SrGeO₃ [R32, no. 155], external pressure of 20 GPa by PBE → effective mass of electrons 0.39 m_0
WMo₅N₆ [C2/m, no. 12] by PET-MAD-S 1.6 (machine-learned potential) → GH 164.0 GPa, isotropic Young's modulus in the Voigt–Reuss–Hill (VRH) scheme 415.8 GPa, ν (Hill average) 0.267, polycrystalline longitudinal sound velocity 7.061 km s⁻¹, S-wave velocity of the polycrystalline material 3.979 km s⁻¹, Debye temperature from elastic constants 612.0 K
CuZn2GaS4 [I-42m], +2% uniaxial strain along [001] by PET-MAD-S 1.6+D3(BJ) (machine-learned potential) → atomic volume 18.9 Å³/atom; vs measured: unstrained CuZn2GaS4 (I-42m): volume = 19.03 Å³/atom (299 K, diffraction)
LaScGa₂O₆ [I4̄2m, no. 121] by SevenNet-l3i5 (machine-learned potential) → heat of formation -2.53 eV per atom